We ran PBE on monoclinic SnSi$_5$C$_6$ [Cm] (+1.5% [001] uniaxial strain, lateral dimensions fixed) and found that its m$_h$* (harmonic average over directions) is 0.688 m0, its ΔE vs. the undeformed cell is 3.490 meV per atom and its uniaxial stress σ (positive in tension) is 6.703 GPa.

We ran PBE on Zr4N4SO [Cm] and found that its average volume per atom is 17 A^3/atom.

We ran PET-OMat-S (machine-learned potential) on Pb2ZrTiO6 [P4mm] (+0.8% uniaxial strain along [100]) and found that its ΔE vs. the undeformed cell is 0.415 meV per atom and its uniaxial stress σ (positive in tension) is 1.190 GPa.

Experimentally, ZnS (P63mc) has a volume of 19.81 Å³/atom (4-layer polytype, diffraction). When 4H-ZnS [P63mc] (started as P63mc) is calculated with Stillinger-Weber (force field), the average volume per atom is 20 A^3/atom.